First-principles data

crystal; symmetry; system; method; remark; cell volume per atom [Å3/atom]; experiment
trigonal YLuAl2O6; P-3m1; +3.6% uniaxial strain along [0001]; SCAN; -; 11.6; -
monoclinic Sr2Cr2In; C2/c; -; GGA-PBE; -; 29.3; -
tetragonal ScZr2C3; I4/mmm; +4.5% biaxial strain in the (110) plane; CHGNet 0.3.0 (machine-learned potential); -; 13.8; -
cubic perovskite lead metastannate; -; at 8 GPa; GGA-PBEsol; -; 12.9; PbSnO3 (Fd-3m) at ambient pressure: volume = 15.39 Å³/atom (diffraction)
TaVS5; Cmcm; at 6 GPa; PET-MAD-S 1.6 (machine-learned potential); -; 22.1; -
monoclinic ordered Sn0.5Ge1.5SiN4; Pm; -; GGA-PBE; -; 12.6; -
cubic triiron silicide; Pm-3m; -; DFT-LDA; -; 10.4; Fe3Si (Fm-3m): volume = 11.24 Å³/atom (diffraction)
cubic aluminium nitride; F-43m; -; SevenNet-0 (machine-learned potential); -; 10.6; AlN (P63mc): volume = 10.43 Å³/atom (diffraction)
KNiBO3; P212121; -; PBE+U; -; 13.6; -
Ba2TiNbO6; Fm-3m; -; DFT-LDA; -; 12.8; -
orthorhombic Li2CoCl4; Cmmm; -; GGA-PBEsol; -; 18.3; -
trigonal LaYSc2O6; P-3m1; +1.5% biaxial strain in the (0001) plane; DFT-LDA; -; 13.8; -
monoclinic Cd6S2SeTe3; Cm; -; PET-MAD-S 1.6 (machine-learned potential); -; 30.6; -
trigonal LaBCrO5; P3_1; -; PBE+U; -; 12.6; -
cubic Ba2ZrRuO6; Fm-3m; -; RPBE; -; 14.4; -
monoclinic Cd3In2GeO8; Cm; -3% uniaxial strain along [100]; DFT-LDA; -; 13.1; -
orthorhombic ordered InP0.25As0.5Sb0.25; Pmm2; -2.4% biaxial strain in the (001) plane; PET-OMat-S (machine-learned potential); -; 29.7; -
orthorhombic ordered BaZr0.5Ti0.5O3; Pmm2; -; PBEsol+U; -; 13.8; -
tetragonal ScAgZr2O6; I-42m; -; GGA-PBEsol; -; 12.4; -
tetragonal Sc2S2Se; I-4m2; -; DFT-LDA; -; 22.8; -
orthorhombic ordered Sc0.8In0.2N; Immm; -; GGA-PBE; -; 11.7; -
Ag7Cd; Cmmm; -2% biaxial strain in the (010) plane; PET-OMat-S (machine-learned potential); -; 18.0; -
rhombohedral ordered Na0.5Li0.5NbO3; R3; at 2 GPa; GGA-PBEsol; -; 11.1; -
AgZnGaAs2; P2/m; -; PET-MAD-S 1.6 (machine-learned potential); -; 19.7; -
trigonal Ba3O2Se; P-3m1; -; LAK; -; 26.5; -
monoclinic ordered W0.5Mo0.5N; C2/m; +2.4% uniaxial strain along [010]; GGA-PBEsol; -; 10.0; -
monoclinic lanthanum orthotantalate; -; -; DFT-LDA; -; 13.1; volume = 13.58 Å³/atom (diffraction)
cubic VCoSi; F-43m; -; AM05; -; 12.9; VCoSi (Pnma): volume = 12.23 Å³/atom (293 K, diffraction)
C40 chromium disilicide; -; -; r²SCAN; -; 11.6; volume = 12.02 Å³/atom (diffraction)
tetragonal Mg3S2Se; I4/mmm; -; GGA-PBEsol; -; 18.3; -
LaFe7O12; Im-3; -; PBE+U; -; 10.9; -
monoclinic ZrPbSi2Ge4; Pm; -; SevenNet-l3i5 (machine-learned potential); doubtful: it relaxed to a cell whose proportions differ from the given one's by over 8%; 23.2; -